K₃NaAu₂As₂ (potassium sodium gold arsenide) (space group C2/m) by r2SCAN+rVV10 -> wavenumber of the lowest optical phonon at the Γ point 21 cm^-1, maximum phonon frequency ω_max at Γ (with NAC) 282 cm^-1
niobium pentoxide (space group I4₁/amd), gap: G0W0, wavelength: 589, thickness: 500 by r2SCAN with independent particles and G0W0's gap, at long wavelengths -> zero-frequency IPA refractive index n(0) 2.25, Δn(ω→0) in the IPA 0.170; vs observed: Nb2O5 (B, C2/c): refractive index = 2.64 (at 632.8 nm)
NaCu₂O₃ (sodium copper oxide) (space group Cmmm) by r2SCAN -> density 4.67 g/cm³, energy relative to competing phases 97 meV atom⁻¹, E_coh per atom 3.83 eV per atom
potassium lanthanum sulfide (space group Fd3̄m) by a learned potential, at 300 K with vibrations, on a structure that the potential relaxed and DFT didn't -> MLIP atomic volume at 300 K with phonon contributions 28.44 A^3/atom; vs observed: KLaS2 (R-3m): volume = 28.79 Å³/atom (300 K, diffraction)